[HISS] cubic vacancy-ordered double perovskite rubidium hexaiodotellurate, r2SCAN+rVV10 optimized structure: calculated band gap = 1.8 eV; vs measured: Rb2TeI6 (P4/mnc): optical gap = 1.43 eV (optical)
[DFT-HSE06] Cs2PdSe8 in I41/acd: cell length a = 15.268 Å, cell parameter along the c axis = 13.432 Å
[DFT (LDA)] C14 HfMn2 in No. 194: m_spin(Hf) = 0.00 Bohr magnetons, m_spin(Mn) = 0.00 Bohr magnetons
[PBE0] tolbachite (copper(II) chloride): enthalpy of formation = -0.7 eV per atom; vs measured: formation enthalpy = -220.1 kJ/mol (298 K)
[RPBE] tetragonal YNi2B2C (yttrium nickel borocarbide) in No. 139: cell length a = 3.566 Å, cell parameter along the c axis = 10.517 Å; vs measured: a = 3.529, c = 10.538 Å (300 K)
[vdW-DF3-opt2] tetragonal EuIr2Si2 in No. 139: magnetization M = 1.3 μB/atom
[revPBE+D3] ilmenite-type magnesium metasilicate: cell length a = 4.747 Å, cell parameter along the c axis = 13.558 Å; vs measured: a = 4.728, c = 13.559 Å (ilmenite type)
[r2SCAN+rVV10] YSi2 in P6/mmm: enthalpy of formation = -0.6 eV per atom